DFT results

Q: What does PBE+D3(BJ) give for SnHg2SrO5 in P3m1, no. 156 (remark: doubtful)?
A: The density of states within about 0.2 eV of the Fermi energy is 0.119 states/eV per atom.

Task: estimate the MACE-MPA-0 (machine-learned potential) result for L12 InAg3 (uniaxial strain ∥ [001]: +3%, transverse dimensions constant).
Answer: lowest optical phonon frequency at Γ (imaginary shown as negative) 71.24 cm^-1

Task: estimate the GGA-PBEsol result for InScN2 in C2/m, no. 12 (+0.8% biaxial strain parallel to (001)).
Answer: calculated band-gap energy 1.07 eV

Task: estimate the vdW-DF-C09 result for IrRhNiAl3 in P3m1.
Answer: density of states within about 0.2 eV of the Fermi energy 0.528 states/eV per atom

Q: What does GGA-PBEsol give for C14 ZrMn2 in P63/mmc (no spin)?
A: The volume per atom is 13.7 Å3/atom.

Task: estimate the r²SCAN result for Zn2STe in P3m1, no. 156.
Answer: calculated band-gap energy 0.74 eV
Experimentally, ZnS0.5Te0.5 (alloy) has a band gap of 2.36 eV.

Task: estimate the PBE+D3(BJ) result for ZrHfS4 in P2/m, no. 10 (under +2.25% shear between [010] and [100]) (remark: without LO-TO splitting).
Answer: highest Γ-point phonon frequency 329 cm^-1

Task: estimate the HSE06@PBE result for NbTaO5 in Pmm2, no. 25.
Answer: calculated band-gap energy 3.93 eV

Q: What does GGA-PBE give for GaIn5Sb6 in C2/m, no. 12 (under +2.4% shear between [010] and [001])?
A: The calculated band-gap energy is 0.00 eV.

Q: What does GGA-PBE give for VTa2ZrN4 in Cmmm, no. 65 (at p = 3 GPa)?
A: The volume per atom is 10.5 Å3/atom.

Q: What does CHGNet 0.3.0+D3(BJ) (machine-learned potential) give for SnHfSr2O6 in P4/m, no. 83 (at p = 12 GPa)?
A: The volume per atom is 12.7 Å3/atom.

Q: What does GGA-PBEsol give for SnC in P6_3mc, no. 186 (at p = 12 GPa)?
A: The change in cell volume is -7.186 %.

Q: What does GGA-PBE give for W2Si3C5 in R3m, no. 160 (remark: doubtful: it includes the strain energy of another functional's geometry)?
A: The formation energy is 0.10 eV per atom.

Task: estimate the r²SCAN result for tetragonal rutile SnO2.
Answer: calculated band-gap energy 1.77 eV
Measurements on it find a band gap of 3.6 eV (300 K, optical).

Q: What does GW (G0W0 from PBE) give for 2H-SnS2 in P-3m1 (+2.4% biaxial strain in the (0001) plane)?
A: The calculated min. direct gap is 1.881 eV.
Experimentally, unstrained SnS2 (P-3m1) has a smallest direct gap of 2.88 eV (optical measurement).

Task: estimate the r2SCAN+D3(BJ) result for Pt5SSe6Te3 in P3m1 (+0.5% biaxial strain in the (0001) plane) (remark: doubtful).
Answer: lattice parameter c 25.71 Å and strain component in the direction normal to (0001) -1.496 %

Q: What does GGA-PBE give for W2NiLi2O8 in P-1, no. 2 (-1.5% biaxial strain parallel to (010))?
A: The net spin moment is 0.15 μ_B/atom.

Task: estimate the GGA-PBE result for Ta2GaC MAX phase in P63/mmc (-1% uniaxial strain along [0001]).
Answer: average transverse strain 0.361 %

Task: estimate the optB86b-vdW result for AlGaPSb in P3m1, no. 156 (remark: doubtful: the gap is so narrow that the bands may be inverted).
Answer: electron band mass 0.20 m0

Task: estimate the DFT-LDA result for 4H-ZnS (input structure: variant 2 in space group P63mc) (remark: doubtful: it includes the strain energy of another functional's geometry).
Answer: formation energy -0.94 eV per atom
In the lab, ZnS (sphalerite, F-43m) shows a formation enthalpy of -205.98 kJ/mol, or -1.0674 eV/atom (298.15 K).

Q: What does DFT-LDA give for NbW3Se8 in Pmm2 (-1% biaxial strain in the (010) plane)?
A: The volume per atom is 19.5 Å3/atom.

Q: What does AM05 give for MoCs2Cl3Br3 in R3m, no. 160?
A: The net spin moment is 0.22 μ_B/atom.

Task: estimate the HSE06+D3(BJ) result for Sn2S3Se in Cm (remark: doubtful: it includes the strain energy of another functional's geometry).
Answer: energy relative to the Cm ordering with 38% unlike pairs 4.001 meV/atom

Q: What does r2SCAN+rVV10 give for In2B2N3P in P3m1, no. 156?
A: The density of states within about 0.2 eV of the Fermi energy is 0.264 states/eV per atom.

Q: What does GFN1-xTB (tight binding) give for GeSi4C4Sn in P3m1 (+1% biaxial strain in the (10-10) plane)?
A: The density of states within about 0.2 eV of the Fermi energy is 0.176 states/eV per atom, the total energy per atom referenced to zero strain is 3.038 meV/atom and the average in-plane normal stress (+ tensile, − compressive) is 3.180 GPa.

Task: estimate the r2SCAN+D4 result for RbLiClBr in R3m.
Answer: formation energy -2.00 eV per atom

Q: What does r²SCAN give for 2H-SiGe (-2% [1-100] uniaxial strain)?
A: The total energy per atom referenced to zero strain is 4.516 meV/atom and the stress along the uniaxial loading direction (positive for tension) is -3.407 GPa.

Q: What does GGA-PBE give for Zn2SeTe in P3m1, no. 156?
A: The calculated band-gap energy is 0.48 eV.
In experiments on ZnSe0.5Te0.5 (alloy, F-43m), the band gap is 2.3 eV.

Task: estimate the PBE+U result for Fe2Rb3F9 in P6_3/mmc, no. 194.
Answer: maximum local spin moment 4.390 Bohr magnetons

Q: What does HSE06@PBE give for anatase-type ZrO2 in I4_1/amd, no. 141?
A: The calculated band-gap energy is 5.89 eV.
Measurements on ZrO2 (phase not stated) find a band gap of 5.8 eV (gate oxide).

Task: estimate the r²SCAN result for CuTe in F-43m, no. 216.
Answer: density of states within about 0.2 eV of the Fermi energy 0.735 states/eV per atom and average electron speed at the Fermi level 6.329 10⁵ m/s

Task: estimate the rev-vdW-DF2 result for TiSiN2O in Cc, no. 9.
Answer: calculated band-gap energy 2.49 eV